Computed values

Cl3 H5 Si2 [P-1]; r²SCAN+D4; volume 18.3 Å³ per atom
Cs3CdH5 [I4/mcm]; DFT (r2SCAN); volume 24.7 Å³ per atom
Rb2SCl6 [Fm-3m]; r²SCAN+rVV10; volume 26.1 Å³ per atom
Os3 Si3 Ta2 W1 [Ima2]; DFT-PBE; volume 14.8 Å³ per atom
B3 H1 O5 [P2_1]; DFT-PBE; volume 7.0 Å³ per atom
Ba4 Mn3 O10 [Cmce]; DFT (r2SCAN); volume 14.0 Å³ per atom
Ag5 Eu1 [P6/mmm]; DFT (r2SCAN); volume 21.2 Å³ per atom; vs measured: volume 21.17 Å³/atom (diffraction)
O4 Si1 Sn2 [C2/c]; r²SCAN+U; volume 17.7 Å³ per atom
Ba3Sn2O5(OH)4 [C2/m]; r²SCAN+rVV10; volume 11.9 Å³ per atom
Au1 Rb2 Sn1 [P-4m2]; DFT (r2SCAN); volume 40.4 Å³ per atom
Ni1 O3 Sr2 [Cmcm]; DFT (r2SCAN); volume 16.6 Å³ per atom
BaSrThHfO6 [R3]; DFT (r2SCAN); volume 16.0 Å³ per atom
Ni4 Sb4 Zr3 [I-42m]; DFT (r2SCAN); volume 20.1 Å³ per atom
rubidium ferrite (RbFeO2) [I-42d]; hybrid DFT (HSE06); volume 17.1 Å³ per atom; vs measured: RbFeO2 (Pbca): volume 16.86 Å³/atom (298 K, diffraction)
Zn2FeOCl5 [Pmm2]; r²SCAN+U+rVV10; volume 22.2 Å³ per atom
RbIF6 [Fm-3m]; hybrid DFT (HSE06); volume 28.1 Å³ per atom
LaAu2 [Imma]; DFT-PBE; volume 24.5 Å³ per atom
Ge1 Sn1 Te2 Zr2 [P4/nmm]; DFT (r2SCAN); volume 23.2 Å³ per atom
As2 Ir2 Sr1 [I4/mmm]; DFT (r2SCAN); volume 20.2 Å³ per atom
nickel sesquioxide (Ni2O3) [R-3]; r²SCANh; volume 8.9 Å³ per atom
Cs2 Mg3 Se4 [Ibam], no spin; DFT-PBE; volume 32.5 Å³ per atom
thallium monoselenide (TlSe) [I4/mcm]; HSE06+D3; volume 26.9 Å³ per atom; vs measured: volume 28.02 Å³/atom (diffraction)
O3 Re1 Sr1 [Imma]; DFT (r2SCAN); volume 12.5 Å³ per atom
HgF2 [P-62m]; DFT-PBE; volume 13.6 Å³ per atom; vs measured: HgF2 (Fm-3m): volume 14.17 Å³/atom (diffraction)